DFT results

Co2MnSe4 (C2/m)
functional: r²SCAN+rVV10
formation enthalpy: -0.48 eV/atom

Nb₂Be₃Al (No. 194)
functional: r²SCAN
formation enthalpy: -0.33 eV/atom

BaAu₃Ga₂ (No. 62)
functional: r²SCAN
formation enthalpy: -0.59 eV/atom

YSiTe3 (P21/m)
functional: r²SCAN+rVV10
formation enthalpy: -0.69 eV/atom

La₃Pd₄Ge₄ (No. 71)
functional: r²SCAN
formation enthalpy: -0.97 eV/atom

Cs₃KEu₄Mo₈O₃₂ (No. 22)
functional: r²SCAN
formation enthalpy: -2.48 eV/atom

LaMgPdSi2 (I-4m2)
functional: r²SCAN
formation enthalpy: -0.80 eV/atom

BaZn₂Si₂O₇ (No. 63)
functional: r²SCAN
formation enthalpy: -2.68 eV/atom

Sc₂GeSe₄ (No. 227)
functional: HSEsol
formation enthalpy: -1.39 eV/atom

hexagonal Na3P (P63/mmc)
functional: r²SCAN+rVV10
formation enthalpy: -0.47 eV/atom
experiment: formation enthalpy -32 kcal/mol (Na3As type)

Sr₁₆GeV₇O₃₂ (No. 2)
functional: r²SCAN+U
formation enthalpy: -2.98 eV/atom

Mn5Fe (C2/m)
functional: r²SCAN
formation enthalpy: 0.02 eV/atom

NbMn₂ Laves phase
functional: r²SCAN
formation enthalpy: -0.06 eV/atom
experiment: formation enthalpy -45.04 kJ/mol (C14 Laves, MgZn2-type, 298 K, drop isoperibolic calorimetry in Ni bath)

Li₄SrN₂ (No. 141)
functional: r²SCAN
formation enthalpy: -0.53 eV/atom

ZrTi₂N₄ (No. 63)
functional: r²SCAN
formation enthalpy: -1.73 eV/atom

Ba2DyBiO6 (Fm-3m)
functional: r²SCAN
formation enthalpy: -2.68 eV/atom

Ag₁₆Cd₈IrSi₇O₃₂ (No. 1)
functional: r²SCAN
formation enthalpy: -1.33 eV/atom

SrGa₂S₄ (No. 66)
functional: r²SCAN+rVV10
formation enthalpy: -1.37 eV/atom

Pb4(CO3)I6·H2O (P21/m)
functional: r²SCAN+rVV10
formation enthalpy: -1.00 eV/atom

LaAg₂Cd (No. 225)
functional: r²SCAN
formation enthalpy: -0.27 eV/atom

Kurrol's salt (NaPO₃) (No. 14)
functional: r²SCAN+rVV10
formation enthalpy: -2.43 eV/atom
experiment: NaPO3 (phase not stated): formation enthalpy -288.6 kcal/mol (298 K)

Sc₂Hf₃Ge₄ (No. 62)
functional: r²SCAN+rVV10
formation enthalpy: -0.85 eV/atom

YSb3S6 (P21/m)
functional: r²SCAN+rVV10
formation enthalpy: -0.80 eV/atom

Sc₃GeSe₂ (No. 70)
functional: r²SCAN+rVV10
formation enthalpy: -1.63 eV/atom